Computed values

r2SCAN meta-GGA predicts that a Cu substitutional on Fe (next to 8 Fe) in D03 Fe₃Ga [No. 225] (1 in 24) has a mean density of states in a window of roughly ±0.4 eV centred on EF of 0.734 states/eV per atom, a spin polarization near the Fermi level of -55.27 %, a net spin magnetization integrated over the cell of 58.83 Bohr magnetons and a max. atomic spin moment ms of 2.737 Bohr magnetons. r²SCAN+D3(BJ) predicts that Ti₂Pd₃Te₈Se₂ [No. 156] has a lattice parameter a of 3.897 Å and a unit cell dimension c of 28.57 Å. PET-MAD-S 1.6 (machine-learned potential) gives Ca₂Al₃ [No. 43] an E_f of -0.28 eV/atom. HISS gives a Te substitutional on Mg (12-fold site) in MgB₇ [No. 12] (1 in 8) (remark: doubtful) a theoretical maximum bandgap in the neighbourhood of the Fermi energy of 0.310 eV and a theoretical E_LUMO − E_HOMO of 0.164 eV. In experiments on undoped MgB7 (Imma), the band gap is 1.9 eV (single crystal, UV-vis spectroscopy). rVV10 gives a 2D slab of HfZrS₂Se₂ [No. 8] (2 layers) a CBM depth below vacuum of 5.24 eV. SCAN predicts that rock salt ZrN [No. 225] has an average volume per atom of 12.0 Å³/atom. When it is measured, the volume is 11.99 Å³/atom (diffraction). r2SCAN meta-GGA predicts that a (0001)-oriented Co₃Al₄ surface [No. 166] (6.4 Å film) has a mean nearest-neighbor separation of 2.391 Å, a film thickness measured between the outermost atomic centers of 4.794 Å and a shortest interatomic distance of 2.386 Å. r2SCAN meta-GGA predicts that a (11-20)-oriented HgP₂ surface [No. 8] (10.0 Å film) (remark: doubtful) has a workfunction of 4.65 eV.